Computed values

With SevenNet-0 (machine-learned potential), we obtain for PAsO4 [Cmcm, No. 63] a Hill shear modulus of 38.15 GPa and an E_Hill of 98.87 GPa.
Calculations on Sb2STe2 [Cm, No. 8] (1.5 GPa) with SevenNet-0+D3(BJ) (machine-learned potential) yield a cell volume per atom of 28 Å³/atom.
Calculations on MgCd2Hg3Se6 [P3m1, No. 156] (+3% [1-100] uniaxial strain) with GGA-PBEsol yield a strain-induced change in total energy of 3.066 meV per atom and a uniaxial stress (tension positive) of 1.283 GPa.
With MACE-MPA-0+D3(BJ) (machine-learned potential), we obtain for Mg3S2Se [P3m1, No. 156] a formation enthalpy of -1.4 eV atom⁻¹.
With GGA-PBEsol, we obtain for Ti2PdAu [Pmm2] (-0.75% uniaxial strain along [001]) a cell volume per atom of 16 Å³/atom.
With GGA-PBE, we obtain for L10 TiAl (remark: without LO-TO splitting) a highest Γ-point phonon frequency of 301 cm-1.
With GGA-PBEsol, we obtain for CrNiSTe [P3m1, No. 156] a density of states N(E) averaged over approximately EF ± 0.2 eV of 0.584 states/eV per atom, a Fermi velocity averaged over the Fermi surface of 3.053 10⁵ m/s, a spin polarisation near the Fermi level of 40.84 % and a highest spin moment of any atom of 2.544 Bohr magnetons.
With PBE+D4, we obtain for ordered In0.5Ga0.5Sb [P3m1, No. 156] a calculated energy gap of 0.0 eV. Experimentally, In0.5Ga0.5Sb (alloy, F-43m) has a band gap of 0.34 eV.
With GGA-PBE, we obtain for rock-salt TaC [Fm-3m, No. 225] a density of states N(E) averaged over approximately EF ± 0.2 eV of 0.315 states/eV per atom, a Fermi velocity averaged over the Fermi surface of 9.639 10⁵ m/s, a Hill shear modulus of 226.9 GPa, an E_Hill of 553.1 GPa, a single-crystal elastic constant C11 of 740.9 GPa and a single-crystal elastic constant C12 of 121.6 GPa. As measured, it has a shear modulus of 216 GPa (room-temperature experiment of Brown et al. 1966), a Young's modulus of 560 GPa, a C11 of 595 GPa (B1, single crystal, ultrasonics) and a C12 of 150 GPa (B1, single crystal, neutron data).
With RPBE+U, we obtain for orthorhombic LuCrO3 (remark: not the ground state) a highest spin moment of any atom of 2.885 Bohr magnetons. Experiment gives it an ordered moment of 2.5 μB (orthorhombic perovskite, for Cr, neutron diffraction).
Calculations on HfFe [P-6m2] with GGA-PBE yield a density of states N(E) averaged over approximately EF ± 0.4 eV of 0.957 states/eV per atom and a highest spin moment of any atom of 1.452 Bohr magnetons.
With GGA-PBE, we obtain for BaAl4 [I4/mmm, No. 139] a cell volume per atom of 24 Å³/atom.
With PW91, we obtain for Sn2CGe [Pm, No. 6] (12 GPa) a cell volume per atom of 18 Å³/atom.
With PBEsol+D3(BJ), we obtain for Sb2S3 [C2/m, No. 12] (-4.5% [100] uniaxial strain) a calculated energy gap of 0.7 eV. In experiments on unstrained Sb2S3 (orthorhombic), the band gap is 1.7 eV (0 K, approximate).
With MACE-MPA-0 (machine-learned potential), we obtain for Li7TaO6 [R3, No. 146] (-1.5% [0001] uniaxial strain) a strain-induced change in total energy of 0.939 meV per atom and a uniaxial stress (tension positive) of -2.078 GPa.
With GGA-PBEsol, we obtain for AgGaOS [R3m, No. 160] a cell length a of 3.259 Å, a c-axis length of 18.40 Å, a calculated density of 6.641 g/cm3 and an average nearest-neighbour interatomic distance of 2.302 Å.
Calculations on CdAs2 [Pna21, No. 33] with GGA-PBE yield a calculated density of 5.085 g/cm3, an average nearest-neighbour interatomic distance of 2.518 Å, a cell length a of 10.48 Å, a unit-cell parameter b of 5.777 Å, a c-axis length of 5.656 Å and an average distance from the As site to its 2 nearest neighbors of 2.464 Å. In the lab, CdAs2 (tetragonal, I4122) shows a density of 5.88 g/cm³.
With GGA-PBEsol, we obtain for SiCO4 [C2221, No. 20] a cell length a of 6.263 Å, a unit-cell parameter b of 6.265 Å, a c-axis length of 6.237 Å, a calculated density of 2.825 g/cm3, an average nearest-neighbour interatomic distance of 1.426 Å and a shortest Si–neighbor distance in the first coordination shell of 1.631 Å.
With GGA-PBEsol, we obtain for FePb2 [P42/mnm, No. 136] a min. optical phonon freq. at Γ (imag. as negative) of 21.55 cm-1.
Calculations on tetragonal Mo5Si3 [I4/mcm, No. 140] (+0.5% (001) biaxial strain) with GGA-PBE yield a cell length a of 9.736 Å, a c-axis length of 4.897 Å, a calculated density of 8.070 g/cm3, an average nearest-neighbour interatomic distance of 2.525 Å, a shortest Mo–neighbor distance in the first coordination shell of 2.449 Å and a first-shell Mo bond distance (max.) of 3.268 Å. Measurements on unstrained Mo5Si3 (W5Si3 type, I4/mcm) find a = 9.642, c = 4.905 Å. Measurements on unstrained Mo5Si3 (tetragonal, I4/mcm) find a density of 8.24 g/cm³.
Calculations on NbMoTe4 [P-6m2, No. 187] (-4.5% [11-20] uniaxial strain) with rVV10 yield a cell volume per atom of 27 Å³/atom.
Calculations on FeNi2Se4 [Fd-3m] with MACE-MPA-0 (machine-learned potential) yield a formation enthalpy of -0.3 eV atom⁻¹.
Calculations on Cs2AuInCl6 [Pmn21] with GGA-PBE yield a formation enthalpy of -1.3 eV atom⁻¹.
With SevenNet-l3i5 (machine-learned potential), we obtain for FeCoNi6 [R-3m, No. 166] (remark: without LO-TO splitting) a highest Γ-point phonon frequency of 265 cm-1.
Calculations on ordered Sn0.5Si1.5Ge3Pb [P31m, No. 157] (-1.6% (0001) biaxial strain) with PET-OMat-S (machine-learned potential) yield a strain-induced change in total energy of 4.379 meV per atom and a mean biaxial stress (tension positive) of -1.672 GPa.
Calculations on hexagonal perovskite RbNiCl3 (ε_biax = -3% in the (0001) plane, all other strains zero) with PET-OMat-S (machine-learned potential) (remark: without LO-TO splitting) yield a highest Γ-point phonon frequency of 282 cm-1.
Calculations on GeSi2N4 [Pm, No. 6] (-1.5% (001) biaxial strain) with HSE06@PBE yield a calculated energy gap of 5.4 eV.
Calculations on kotoite (Mg3B2O6) (-3% (010) biaxial strain) with GGA-PBEsol yield a cell length a of 4.368 Å, a unit-cell parameter b of 5.484 Å, a c-axis length of 8.173 Å, a calculated density of 3.233 g/cm3, an average nearest-neighbour interatomic distance of 1.554 Å and a shortest B–neighbor distance in the first coordination shell of 1.370 Å. Measurements on Mg3B2O6 (Pnnm) find a = 4.497, b = 5.398, c = 8.416 Å (diffraction, on the paper's own axes). Measurements on unstrained Mg3B2O6 (kotoite, Pnnm) find a density of 3.04 g/cm³ (given as specific gravity).
Calculations on a 2D form of BiSc5Se2Te7 with GGA-PBEsol yield a hole effective mass (harmonic mean over directions) of 0.295 m0.
Calculations on ZrTaW2Si8 [C222, No. 21] (-1% [100] uniaxial strain) with r²SCAN yield a calculated energy gap of 0.0 eV.
Calculations on Sc6GaN7 [R-3m, No. 166] with PET-OMAD-S (machine-learned potential) yield a min. optical phonon freq. at Γ (imag. as negative) of 83.92 cm-1.
With HSE06@PBE, we obtain for AlGa3N4 [P3m1] (-1.5% uniaxial strain along [11-20]) a calculated energy gap of 3.6 eV. Measurements on Al0.25Ga0.75N (alloy) find an optical gap of 4.2 eV (film, nanostructure, 10 K, approximate absorption edge, waveguide layer in GaN quantum dot heterostructure, photoluminescence excitation).